DFT results

* rhombohedral Li₂AgGa₂ (R3̄m, #166): r²SCAN bulk modulus 58 GPa
* ScTiO (P4/nmm): r²SCAN formation energy -2.12 eV/atom
* (112̄1) hexagonal LaAg₂Zn₃ surface (P6/mmm, #191): r²SCAN surface energy 1.08 J/m2
* orthorhombic ZrGe₂O₆ (Pbcn, #60): r²SCAN net magnetic moment 0.00 μB/atom
* cubic spinel cadmium indate: AMSET without the carriers' screening of phonons (r2SCAN's bands fitted to HSE06's, with spin-orbit coupling) share of polar phonons in the pure crystal's scattering of electrons at 900 K 99 %, ratio of the best axis's peak power factor with electrons at 900 K by AMSET to the worst axis's at that doping 1.0, peak power factor with electrons at 900 K by AMSET along the best axis 3.2 μW/(cm K²), conductivity with 10¹⁹ electrons per cm³ at 900 K by AMSET 39 S/cm, mobility with 10¹⁹ electrons per cm³ at 900 K by AMSET 25 cm²/(V s)
* monoclinic InAl₇N₈ (Cm, #8): HSE06 formation energy -1.27 eV/atom
* tetragonal S12A7 (Sr₁₂Al₁₄O₃₃) (I4̄, #82): r2SCAN0 net magnetic moment 0.00 μB/atom
* tetragonal YAgTe₂ (P4̄2₁m, #113): r²SCAN formation energy -1.10 eV/atom
* Cu2GaBS4 (I-4): r²SCAN lattice thermal conductivity along a at 300 K by the Boltzmann equation in r2SCAN 6.73 W/(m K), lattice thermal conductivity along b at 300 K by the Boltzmann equation in r2SCAN 6.73 W/(m K), lattice thermal conductivity along c at 300 K by the Boltzmann equation in r2SCAN 7.14 W/(m K), free path beyond which half of the heat is carried at 300 K by the Boltzmann equation in r2SCAN 122.4 nm, mean lattice thermal conductivity with one isotope of each element at 300 K by the Boltzmann equation in r2SCAN 6.95 W/(m K), share of the heat-carrying phonons' scattering that is by four-phonon collisions at 300 K by the Boltzmann equation in r2SCAN 9.0 %
* Al2SbP (I-42d), gap: own, wavelength: 589, thickness: 500: r²SCAN theoretical height of the onset of absorption above the band gap 1.03 eV, theoretical Kane energy of the transition across the least direct gap 0.00 eV, refractive index at 589 nm 3.23, birefringence at 589 nm 0.020
* scheelite-type calcium molybdate (I4₁/a, #88): r2SCAN+rVV10 volume 12.8 Å³/atom; vs measured: volume 12.98 Å³/atom (diffraction)
* cubic NpPd₇ (Fm3̄m, #225): PBEsol mean linear thermal expansion at 300 K in the full quasi-harmonic approximation by PBEsol 13.1 10⁻⁶/K, share of the positive part of the expansion at 300 K that modes with a negative Grüneisen parameter cancel, by PBEsol 0.00 %
* Hg3V2O8 (Cmce): HSE06 (remark: with a line 83% as strong at 931 cm⁻¹) frequency of the strongest Raman line in HSE06 356 cm⁻¹
* monoclinic arsenic(II) sulfide (As₄S₄) (C2/c, #15), (021) facet: r2SCAN+rVV10 surface energy 0.18 J/m2
* CuIn2PS2 (I-4m2): rev-vdW-DF2 density 4.68 g/cm³, energy above competing phases 15 meV/atom
* Ca2FeO3Br (P4/nmm): r²SCAN shear modulus 29 GPa, Young's modulus 71 GPa
* double perovskite neodymium magnesium titanate: r²SCAN density 6.36 g/cm³, energy above competing phases -26 meV/atom
* tetragonal MgNi₂F₆ (P4₂/mnm, #136), temperature: 300, grain: 20: Boltzmann equation in r2SCAN+U (remark: without scattering by spins) mean lattice thermal conductivity at 300 K by the Boltzmann equation in r2SCAN+U 14.27 W/(m K), lattice thermal conductivity in its worst direction at 300 K by the Boltzmann equation in r2SCAN+U 12.61 W/(m K), ratio of the best direction's lattice thermal conductivity to the worst's at 300 K by the Boltzmann equation in r2SCAN+U 1.40, mean lattice thermal conductivity in r2SCAN+U at 300 K in grains of 20 nm 6.32 W/(m K)
* orthorhombic Y₅Sb₄Te (Immm, #71): r2SCAN+rVV10 density 5.97 g/cm³, energy above competing phases 3 meV/atom, cohesive energy 5.01 eV/atom, states at Fermi level 0.21 per eV per atom
* orthorhombic Li₂SiS₃ (Cmc2₁, #36): HSE06+D3 net magnetic moment 0.00 μB/atom
* orthorhombic Th₃In₂C (Cmmm, #65): r2SCAN, harmonic lowest optical phonon at Γ (negative if imaginary) by r2SCAN 50 cm⁻¹, highest phonon at Γ without the LO shift by r2SCAN 406 cm⁻¹, lowest phonon among the waves that double the cell (negative if imaginary) by r2SCAN -24 cm⁻¹, most imaginary phonon (negative, or 0 if there is none) by r2SCAN -24 cm⁻¹, top of the phonon spectrum by r2SCAN 459 cm⁻¹
* monoclinic SiTeS (P2₁/c, #14): an independent-particle absorption spectrum (r2SCAN+rVV10, shifted to HSE06's gap) theoretical height of the onset of absorption above the band gap 0.14 eV, birefringence at 589 nm 0.360, refractive index at 589 nm 2.66
* orthorhombic Zn₂VN₃ (Cmc2₁, #36): r²SCAN Debye mean of the sound speeds 3.95 km/s, highest sound speed in any direction 7.26 km/s, lowest sound speed in any direction 3.30 km/s, acoustic impedance of a polycrystal 37.5 MRayl, least lattice thermal conductivity at 300 K by Cahill's model 1.24 W/(m K)
* Ga4GeSb2Te (I-42m): r²SCAN electronic permittivity 14.84, lowest optical vibration at Γ 60 cm⁻¹, highest vibration at Γ, with the longitudinal shift 274 cm⁻¹, polar coupling factor 1/ε∞ − 1/ε0 0.00804